Calculated properties

Experimentally, Bi2Te3 (R-3m) has a volume of 33.87 Å³/atom (diffraction). Calculations on rhombohedral Bi2Te3 (space group R-3m) with GGA-PBEsol yield a volume per atom of 32.4 Å³/atom.
Calculations on LuKS2 (space group R-3m) (pressure: 0.5 GPa) with r²SCAN yield a frequency of the lowest Γ-point optical mode (negative values denote imaginary frequencies) of 111.3 cm^-1.
Calculations on Sn2HfTiO6 (space group Fm-3m) with GGA-PBEsol yield a volume per atom of 12.8 Å³/atom.
With GFN1-xTB (tight binding), we obtain for Sn3ScSi4 (space group Pm-3m) (under biaxial strain of +0.75% in the (001) plane) a strain-induced change in total energy of 2.007 meV per atom and a mean in-plane stress (negative in compression) of 2.214 GPa.
Calculations on In2SeS (space group R3m) with r2SCAN+D3(BJ) yield a volume per atom of 28.0 Å³/atom.
Calculations on AlInSe3 (space group P63/mmc) with GGA-PBE yield a ΔEf of -0.56 eV/atom.
Calculations on Na2KPS4 (space group I-42m) (in the KAg2PS4 lattice) with MACE-MPA-0 (machine-learned potential) yield a frequency of the lowest Γ-point optical mode (negative values denote imaginary frequencies) of 33.86 cm^-1.
Experiment gives HfSiO4 (I41/amd) a formation enthalpy of -2050 kJ/mol (powder, 298 K, drop solution calorimetry). Calculations on HfSiO4 (space group P63mc) with r²SCAN yield a ΔEf of -3.23 eV/atom.
Calculations on Ga3PAsSb (space group Cm) with GGA-PBEsol yield a ΔEf of -0.25 eV/atom.
Calculations on a 2D slab of GeSe (biaxial strain ε∥ = +1.5%) with GGA-PBEsol yield an ionisation energy of 4.52 eV.
With PET-MAD-S 1.6 (machine-learned potential), we obtain for Mg4SSe3 (space group Cm) a ΔEf of -1.52 eV/atom.
With rev-vdW-DF2, we obtain for GaCBr (space group P-3m1) (in the GaCI lattice) a ⟨dNN⟩ of 2.105 Å and a mean bond length between the Br site and its 3 nearest neighbours of 2.719 Å.
When MgO (Fm-3m) is measured, the density is 3.581 g/cm³. With GGA-PBEsol, we obtain for MgO (space group P63/mmc) a density ρ of 1.867 g/cm^3, a ⟨dNN⟩ of 1.894 Å, a lattice constant a of 3.280 Å and a shortest Mg nearest-neighbor distance of 1.894 Å.
With SevenNet-l3i5 (machine-learned potential), we obtain for FeCo3 (space group Pm-3m) a volume per atom of 11.2 Å³/atom.
Measurements on SiO2 (P42/mnm) at ambient pressure find a highest zone-centre phonon of 966.2 cm⁻¹ (Raman). Calculations on rutile-type SiO2 (pressure: 12 GPa) with GGA-PBE (remark: without LO-TO splitting) yield a highest-frequency Γ mode without LO–TO splitting of 956 cm^-1.
As measured, unstrained Fe0.75Co0.25 (alloy, Im-3m) has a saturation moment per atom of 2.45 μB (magnetization). With DFT-LDA, we obtain for CoFe3 (space group Cmmm) ([001] axis strained uniaxially by -0.75%) a net magnetization of 1.95 μB/atom.
Calculations on Na2CO3 (space group C2/m) (-1.5% biaxial strain in the (001) plane) with mBJ (remark: doubtful) yield a hole effective mass (harmonic mean over directions) of 3.889 m_0.
With r²SCAN, we obtain for MgTaNbO6 (space group P-421m) (-1.6% uniaxial strain along [001]) a strain-induced change in total energy of 3.115 meV per atom and a longitudinal stress in uniaxial tension (+) or compression (−) of -5.531 GPa.
With PET-MAD-S 1.6 (machine-learned potential), we obtain for Li4AgI5 (space group I4/mmm) a volume per atom of 27.3 Å³/atom.
Calculations on RuFe (space group P4/mmm) ([100] axis strained uniaxially by -1%) with GGA-PBEsol (remark: doubtful; without LO-TO splitting) yield a highest-frequency Γ mode without LO–TO splitting of 170 cm^-1.
When S (Fddd) at ambient pressure is measured, the volume is 25.32 Å³/atom (diffraction). With PBE+D4, we obtain for S (space group P3221) (pressure: 1 GPa) a volume per atom of 21.4 Å³/atom.
Calculations on rock-salt HfC (space group Fm-3m) with rSCAN yield a volume per atom of 12.4 Å³/atom.
Calculations on ScAlN2 (space group P-4m2) with MACE-MPA-0+D3(BJ) (machine-learned potential) yield a ΔEf of -1.53 eV/atom.
With PW91, we obtain for Al3P2As (space group P3m1) (-2.4% biaxial strain in the (0001) plane) a calculated energy band gap of 1.14 eV.
With PBE+D3(BJ), we obtain for MoWS4 (space group P-6m2) (under biaxial strain of +2% in the (0001) plane) a volume per atom of 17.9 Å³/atom.
Calculations on SnCoNa2O4 (space group C2/m) (under biaxial strain of -2% in the (001) plane) with r2SCAN+rVV10 yield a largest local magnetic moment (spin contribution) of 2.550 μ_B.
Calculations on Mg2Na4CS2 (space group P4/mmm) with PET-OMat-S (machine-learned potential) yield a frequency of the lowest Γ-point optical mode (negative values denote imaginary frequencies) of 79.91 cm^-1.
With r²SCAN, we obtain for a 2D slab of Ga4TeSe2S a conduction-band effective mass of 0.25 m_0.
Calculations on a 2D slab of ZrSSe (biaxial strain ε∥ = +2%) with GGA-PBEsol yield a hole effective mass (harmonic mean over directions) of 0.202 m_0, a strain-induced change in total energy of 8.017 meV per atom and an avg. in-plane σ2D (tension > 0) of 1.613 N/m.
Calculations on TiSiO4 (space group P2) (+4.5% shear strain between [100] and [001]) with MACE-MPA-0 (machine-learned potential) yield a strain-induced change in total energy of 2.601 meV per atom and a shear component of the stress tensor of 1.148 GPa.
With r2SCAN+D3(BJ), we obtain for BiSbSeTe2 (space group R3m) (remark: doubtful: it includes the strain energy of another functional's geometry) a ΔEf of -0.26 eV/atom.
Calculations on PbGeSSe (space group Pmm2) with GGA-PBE yield a density ρ of 6.077 g/cm^3, a ⟨dNN⟩ of 2.743 Å, a lattice constant a of 4.049 Å, a unit cell dimension b of 5.835 Å, a unit-cell edge length c of 4.520 Å and a mean bond length between the Ge site and its 6 nearest neighbours of 3.027 Å.